First-principles data

triclinic AlGa$_2$InN$_6$Y$_2$ in P1, +1.5% strain applied along the [001] axis by PBE → calculated band gap 2.35 eV
WGeSi in Cm, -4.5% uniaxial strain along [010] by PBEsol → calculated band gap 0.00 eV
cubic BiO$_3$Ti in Pm$\bar{3}$m by PW91 → calculated band gap 0.00 eV
hexagonal TiS$_2$ (titanium disulphide) in P6$_3$/mmc, at 4 GPa by GFN1-xTB (tight binding) → calculated band gap 0.00 eV; vs experiment: TiS2 (C6, P-3m1) at ambient pressure: optical gap = 0.7 eV (298 K, Ti1+xS2, x near 0)
monoclinic ordered ZnS$_{0.75}$Se$_{0.25}$ in Pm by r2SCAN → calculated band gap 2.34 eV
GeH2 in P43212, +3.38% shear strain between [100] and [001] by HSE06@PBE → calculated band gap 1.51 eV
Ruddlesden-Popper Sr2SnO4 in I4/mmm, +1% biaxial strain in the (001) plane by GLLB-SC → calculated band gap 5.38 eV; vs experiment: unstrained Sr2SnO4 (Cmce): optical gap = 4.6 eV (roughly, at an unstated temperature, by optical absorption)
tetragonal AuCl$_6$Cs$_2$Na in I4/mmm by HSE06@PBE → calculated band gap 2.18 eV
trigonal IrPt in P$\bar{3}$m1 by PBE → calculated band gap 0.00 eV
Ba2SnRuO6 in P4/mmm by PBE → calculated band gap 0.00 eV
orthorhombic AlAsGa$_3$P$_3$ in Amm2, uniaxially strained by +2.4% along [100], zero transverse strain by PBE0@PBE → calculated band gap 2.51 eV
rhombohedral SeSrTeZn in R3m by PBEsol → calculated band gap 0.97 eV